Simulation summary

When ε-indium monoselenide (P-6m2) (uniaxially strained by +1.5% along [11-20]) is calculated with RS-DDH, the calculated band gap is 1.09 eV. Experimentally, unstrained InSe (P-6m2) has a band gap of 1.31 eV (4 K, near-band-edge photoluminescence peak). When SrAl4S7 (C2/c) (uniaxially strained by -1% along [010]) is calculated with LDA, the calculated smallest direct gap is 2.542 eV. When GaAlAs2 (P3m1) is calculated with r²SCAN0, the calculated smallest direct gap is 2.471 eV. We ran MACE-MPA-0 (machine-learned potential) on HgTe (F-43m) (-1.5% biaxial strain in the (001) plane) (remark: without LO-TO splitting) and found that its highest zone-center phonon frequency is 100 cm⁻¹. As measured, HgTe (zinc blende, F-43m) has a highest zone-centre phonon of 116 cm⁻¹ (film, 1.5 K, resonant Raman scattering). We ran r²SCAN on rock-salt barium oxide (Fm-3m) (remark: without LO-TO splitting) and found that its highest zone-center phonon frequency is 104 cm⁻¹. Measurements on it find a highest zone-centre phonon of 146 cm⁻¹ (infrared TO mode). When Sn4HgSeTe4 (R3m) is calculated with HSE, the formation energy is -0.24 eV per atom. We ran GGA-PBEsol on GeSiC2 (R3m) (P = 20 GPa) and found that its volume is 10.5 Å³ per atom. We ran MACE-MPA-0 (machine-learned potential) on NbVRe2 (Fm-3m) and found that its lowest optical phonon at the zone centre (negative if imaginary) is 180.0 cm⁻¹. When CuPb2As3 (Cc) (+1.5% isotropic strain within the (010) plane) is calculated with PET-MAD-S 1.6 (machine-learned potential), the energy relative to the unstrained cell is 3.287 meV/atom and the mean in-plane stress, positive in tension is 1.253 GPa. When Y2Au2SO3 (Pm) is calculated with r²SCAN, the mean electron effective mass is 0.73 electron masses. When Mg4RhPd (P4/mmm) is calculated with GGA-PBEsol, the volume is 17.2 Å³ per atom. We ran MACE-MPA-0 (machine-learned potential) on SrCaTi2SnO8 (Cm) (remark: without LO-TO splitting) and found that its highest zone-center phonon frequency is 635 cm⁻¹. We ran HSE12s on TaSnSSe3 (P3m1) and found that its calculated band gap is 0.00 eV. When AgBO2 (silver metaborate) (I-42d) is calculated with LDA, the calculated smallest direct gap is 1.514 eV. We ran GGA-PBEsol on LaYV2O8 (I-4) and found that its calculated smallest direct gap is 2.913 eV. When Mg2NiGa3 (Pmm2) is calculated with HSE, the calculated band gap is 0.00 eV. When Li5NCl2 (R-3m) is calculated with r²SCAN, the lattice constant a is 3.614 Å, the lattice constant c is 28.43 Å, the density is 1.853 g/cm³ and the mean distance to the nearest neighbour is 2.182 Å. When Cu6GaGe (P-6m2) is calculated with HSE, the volume is 12.7 Å³ per atom. We ran GGA-PBEsol on CuZr2 (C2/m) (P = 5 GPa) and found that its density of states within about 0.2 eV of the Fermi level is 0.963 states/eV per atom. We ran GGA-PBEsol on RbCdClBr2 (P2_1/m) (+1.5% isotropic strain within the (001) plane) and found that its volume is 32.1 Å³ per atom. We ran mBJ on SrCa2Te3 (P-3m1) and found that its mean electron effective mass is 0.41 electron masses. We ran HSE on ZnIn4As4S (R3m) and found that its calculated band gap is 0.54 eV. When Al5Ga (C2) is calculated with r²SCAN, the formation energy is 0.19 eV per atom. We ran rev-vdW-DF2 on TaNbPt2Pd8 (C2/m) and found that its density of states within about 0.4 eV of the Fermi level is 0.667 states/eV per atom. When Na2CdSnTe4 (I-4) is calculated with HSE, the calculated smallest direct gap is 1.964 eV and the hole mass (harmonic mean over directions) is 0.461 m_e. We ran GGA-PBEsol on tetragonal silicon disulfide (I-42d) ([110]–[001] shear strain: +3.38%) and found that its lowest optical phonon at the zone centre (negative if imaginary) is 114.3 cm⁻¹, its mean electronic relative permittivity is 5.518 and its long-wavelength refractive index (mean over directions) is 2.349. When Sc2Ag2AlIn (Pm) is calculated with OFR2 (remark: doubtful: it includes the strain energy of another functional's geometry), the energy of mixing from ScAgIn and ScAgAl in the P-6m2 structure is 11.88 meV/atom. We ran HSE on RbTl2NbSe4 (I-42m) (P = 3 GPa) and found that its calculated band gap is 2.36 eV. When K2SnBrI3 (Immm) is calculated with r²SCAN, the lowest optical phonon at the zone centre (negative if imaginary) is -44.86 cm⁻¹. When ZrMnCoGe (F-43m) is calculated with r²SCAN, the calculated smallest direct gap is 0.517 eV. When Mg2Zn2SO3 (Cm) is calculated with evGW@r²SCAN, the calculated band gap is 3.37 eV. We ran HSE06+BSE on CsTlCaBrI3 (Imm2) and found that its binding energy of the lowest direct exciton is 0.831 eV, its energy of the lowest bright exciton is 3.409 eV and its refractive index at 589 nm with excitons is 2.216.